Computed values

trigonal ordered ZnS₀.₅Se₀.₅ (space group P3m1, No. 156) | r2SCAN meta-GGA | lattice constant a 3.906 Å | lattice constant c 25.57 Å | density 4.755 g/cm³ | mean distance to the nearest neighbour 2.371 Å | shortest distance from Se to its first shell of neighbours 2.420 Å | longest distance from Se to its first shell of neighbours 2.451 Å
ZrNbCu2 (space group Pmma) | PET-OMat-S (machine-learned potential) | energy of formation 0.0 eV/atom
trigonal HfMoN₂ (space group P-3m1, No. 164), under biaxial strain of -1.6% in the (10-10) plane | r2SCAN meta-GGA (remark: doubtful: the k-mesh, or the interpolation on it, may be too coarse) | density of states within about 0.2 eV of the Fermi level 0.285 states/eV per atom | mean Fermi velocity 3.566 10⁵ m/s
LaYO3 (space group P-3m1), +1.2% biaxial strain in the (0001) plane | DFT-LDA | static permittivity 24; vs expt.: LaYO3 (Pnma): static permittivity = 29 (film, La2O3 and Y2O3 combined 1:1)
tetragonal ordered InP₀.₅As₀.₅ (space group P-4m2, No. 115) | GGA-PBE | volume 28 Å³/atom
hexagonal Ag₄CrSnO₆ (space group P6₃22, No. 182) | PBE+U | net moment 0.2 μB/atom
Tl2AgTiF6 (space group Fm-3m) | GGA-PBEsol (remark: doubtful: the cells may be in different spin or electronic states, so their differences needn't come from the stated change) | energy of formation -2.2 eV/atom
WC-type NbN | GGA-PBEsol | energy of formation -1.3 eV/atom; vs expt.: NbN (phase not stated): formation enthalpy = -59 kcal/mol (298 K)
half-Heusler HoPtBi | GGA-PBEsol (remark: not the ground state) | volume 25 Å³/atom
rhombohedral MnSnCl₆ (space group R3, No. 146), under biaxial strain of +2% in the (0001) plane | r2SCAN meta-GGA | net moment 0.6 μB/atom
orthorhombic K₄Ag₂AsBi (space group Amm2, No. 38) | GGA-PBEsol | bulk modulus 20 GPa
WSSe (space group P-3m1), +1% uniaxial strain along [11-20] | DFT-LDA | theoretical band gap 0.6 eV; vs expt.: WSSe (P3m1): optical gap = 1.9 eV (film, 1 layer, 0 K, photoluminescence)